First-principles data

Calculations on SnGeSeTe (Pmc2_1, orthorhombic) (-1% (100) biaxial strain) with r2SCAN+rVV10 yield an atomic volume of 27 Å³/atom.
Calculations on B4NPSb2 (R3m, rhombohedral) with optB88-vdW yield an atomic volume of 14 Å³/atom.
With rev-vdW-DF2, we obtain for Ti2NbN3 (Pmmm, orthorhombic) an atomic volume of 10 Å³/atom.
With PET-OMAD-S+D3(BJ) (machine-learned potential), we obtain for Ca3Zn6As3BiP2 (P31m) (-1.6% uniaxial strain along [11-20]) an atomic volume of 20 Å³/atom.
Calculations on W3Ta3PtAg (Pmmm) (-2.25% biaxial strain in the (001) plane) with EAM (force field) (remark: doubtful: it relaxed to a cell whose proportions differ from the given one's by over 8%) yield an atomic volume of 17 Å³/atom.
As measured, unstrained Ge (Fd-3m) has a volume of 22.63 Å³/atom (diffraction). With rev-vdW-DF2, we obtain for hexagonal-diamond Ge (+3% strain applied along the [11-20] axis) an atomic volume of 25 Å³/atom.
With PET-OMAD-S (machine-learned potential), we obtain for PdPtSbSn (P3m1, trigonal) an atomic volume of 20 Å³/atom.
With PBEsol, we obtain for Cd4HfSnO8 (P2/m, monoclinic) an atomic volume of 13 Å³/atom.
With PET-OMat-S+D3(BJ) (machine-learned potential), we obtain for W3MoSe8 (Pmm2, orthorhombic) an atomic volume of 20 Å³/atom.
Calculations on Ga4AlP5 (I-4) with MACE-MPA-0 (machine-learned potential) yield an atomic volume of 21 Å³/atom.
With PBE, we obtain for TiBiFe2O6 (R3, rhombohedral) (-0.75% strain applied along the [11-20] axis) (remark: doubtful: the cells may differ in a second way, such as a distortion that only some of them made, so their differences needn't come from the stated change) an atomic volume of 12 Å³/atom.
With PBEsol, we obtain for Ti4C3N (R-3m, rhombohedral) (+1.2% (0001) biaxial strain) an atomic volume of 10 Å³/atom.
With PBE, we obtain for NbW3C4 (Imm2, orthorhombic) (+1.5% (100) biaxial strain) an atomic volume of 11 Å³/atom.
Experiment gives GeO2 (P3221) a volume of 13.54 Å³/atom (298 K, diffraction). With rigid-ion Morse (force field), we obtain for α-quartz GeO2 (P3221) an atomic volume of 17 Å³/atom.
With PBEsol, we obtain for NiAgCu2 (P21/m) (-3% biaxial strain in the (010) plane) an atomic volume of 12 Å³/atom.
With PET-OMat-S (machine-learned potential), we obtain for L12 NbCo3 (Pm-3m, cubic) an atomic volume of 12 Å³/atom.
In experiments on unstrained SiO2 (Fd-3m), the volume is 15.04 Å³/atom (diffraction). With PBEsol, we obtain for high cristobalite (SiO2) (+0.5% (111) biaxial strain) an atomic volume of 17 Å³/atom.
Calculations on Y2GaAl3N6 (Cm, monoclinic) with MACE-MPA-0+D3(BJ) (machine-learned potential) yield an atomic volume of 13 Å³/atom.
With PBE, we obtain for PdAuSn8 (C222) (+1% biaxial strain in the (001) plane) an atomic volume of 27 Å³/atom.
Measurements on Rh2Sb (Pnma) find a volume of 15.89 Å³/atom (diffraction). Calculations on Rh2Sb (Fm-3m, cubic) with vdW-DF-cx yield an atomic volume of 18 Å³/atom.
Calculations on Zr3AlN (Cmcm) with SevenNet-0 (machine-learned potential) yield an atomic volume of 18 Å³/atom.
When CdSe (P63mc) is measured, the volume is 28.05 Å³/atom (diffraction). With r²SCAN, we obtain for zinc-blende CdSe an atomic volume of 29 Å³/atom.
Calculations on LaTaP2I2 (R-3m) with RPBE yield an atomic volume of 27 Å³/atom.
Calculations on La2TaSbO8 (Cm, monoclinic) (-1% (010) biaxial strain) with PBEsol yield an atomic volume of 13 Å³/atom.